Computed values

Ti3NbC3 (Cmcm) by BLYP (remark: doubtful: it includes the strain energy of another functional's geometry) => formation energy -0.85 eV/atom
Cu₃Na₂P₂Rb (R3̄m, #166) by HSE06 => volume 20.8 Å³/atom
Fe₂P₂O₇ (iron(II) pyrophosphate) (C2/m, #12), uniaxial strain ε = +0.5% along [010] by TPSS => largest spin moment on one atom 3.626 μB
MgSn4S5 (I4/m) by SOGGA (remark: doubtful: the cell is unstable against strain in DFT) => shear modulus (Hill average) 20.71 GPa, Young's modulus (Hill average) 55.45 GPa, elastic constant C11 124.2 GPa, elastic constant C12 29.51 GPa, elastic constant C13 16.60 GPa, elastic constant C33 141.9 GPa
As₂CsMg₃NZn (Pmm2, #25) by PET-OMat-S (machine-learned potential) => volume 22.9 Å³/atom
Am (americium) (I4/mmm, #139) by LDA => density of states within about 0.4 eV of the Fermi level 1.620 states/eV per atom, largest spin moment on one atom 5.692 μB
AsBiLa₂ (P4/mmm, #123) by RPA@r2SCAN => formation energy -1.36 eV/atom
Al₄N₆ScY (Pm, #6), uniaxial strain ε = -1.2% along [001] by HSEsol => calculated band gap 2.34 eV
Ga₃In₅SSe₇ (P3m1, #156), P = 1.5 GPa by rev-vdW-DF2 => volume 26.4 Å³/atom
FeVO₄ (ferric vanadate) (C2/m, #12) by AM05 (remark: not the ground state; doubtful: it includes the strain energy of another functional's geometry) => formation energy -1.84 eV/atom [observed: FeVO4 (P-1): formation enthalpy = -277.72 kcal/mol (298 K)]
GeSbScTe₄ (R3m, #160) by r2SCAN+rVV10 => formation energy -0.55 eV/atom
CoInPd₄ (Pm, #6) by PBEsol => magnetic moment 0.39 μB/atom
high cristobalite (silicon dioxide) by PBEsol => electron effective mass 0.58 m_e [observed: SiO2 (amorphous): electron mass = 0.5 m_e (film, tunnelling effective mass, thermally grown thin oxide, Fowler-Nordheim tunnelling)]
AlGaSb₂ (P4̄m2, #115), P4̄m2 ordering, 67% unlike pairs by PET-OMAD-S+D3(BJ) (machine-learned potential) => energy relative to the P-4m2 order with 22% unlike pairs 2.455 meV/atom
Ag₂PSbSr₂ (P6̄m2, #187) by r2SCAN => density of states within about 0.2 eV of the Fermi level 0.013 states/eV per atom
Ba₂CrO₆U (P4/mmm, #123), P4/mmm ordering, 67% unlike pairs by M06-SX => magnetic moment 0.40 μB/atom
Cd₂PbS₃ (C2/c, #15), lattice fixed to that of PbCd₂Se₃ by r2SCAN-L => calculated band gap 0.96 eV
Fe₂Mn₂Ni₅Pt₄ (Cm, #8) by PBEsol => volume 12.5 Å³/atom
CaMn₂Sb₂ (P3̄m1, #164), +3% isotropic strain within the (0001) plane by WC (remark: not the ground state) => magnetic moment 1.23 μB/atom
Sc2InS (R-3m), -3% uniaxial strain along [1-100] by PBEsol => volume 19.9 Å³/atom
AlBiO₃ (C2/m, #12) by PBEsol => volume 12.1 Å³/atom
ZnP2 (R3m), -1% biaxial strain in the (11-20) plane by r2SCAN => volume 15.7 Å³/atom [observed: unstrained ZnP2 (P43212): volume = 19.82 Å³/atom (diffraction)]
1T-PdSe2 (P-3m1), +3.6% shear strain between [0001] and [1-100] by PBEsol+DMFT => calculated band gap 0.00 eV [observed: unstrained PdSe2 (Pbca): band gap = 0.4 eV (thermal gap)]
BaHfS₃ (barium hafnium sulfide) (R3̄, #148) by HSE12 => onset of strong absorption (10 per μm) 4.010 eV, reflectance at 589 nm 17.57 %, refractive index at 589 nm 2.443, extinction coefficient at 589 nm 0.000, refractive index at 193 nm 2.528, extinction coefficient at 193 nm 0.953
Cu₂GaMn (F4̄3m, #216) by r2SCAN => density 8.091 g/cm³, mean distance to the nearest neighbour 2.560 Å, lattice constant a 5.912 Å, shortest distance from Cu to another atom 2.560 Å
Hg3PbTe4 (P-43m) by PBEsol => volume 37.6 Å³/atom
Ag₅Cu (Cmmm, #65), +3% isotropic strain within the (001) plane by PBEsol => calculated band gap 0.00 eV
Bi₂Cu₄InNi₅ (Cm, #8), lattice fixed to that of Ni₅AgCu₄Bi₂ by PBEsol => density of states within about 0.4 eV of the Fermi level 0.547 states/eV per atom
Cd3MgS2Se2 (R-3m) by PBEsol => volume 20.6 Å³/atom
C8H12N4 (P-1), at 1 GPa by rVV10 => volume 8.6 Å³/atom [observed: C8H12N4 (P-1) at ambient pressure: volume = 9.86 Å³/atom (183 K, diffraction)]
Pt (R-3m) by PBEsol => density 21.46 g/cm³, mean distance to the nearest neighbour 2.746 Å, lattice constant a 2.746 Å, lattice constant c 20.79 Å, mean distance from the Pt site to its 12 nearest neighbours 2.774 Å [observed: Pt (native platinum, Fm-3m): density = 21.45 g/cm³]
Ga₃SbSe₆ (P2₁/m, #11) by rev-vdW-DF2 => calculated band gap 0.57 eV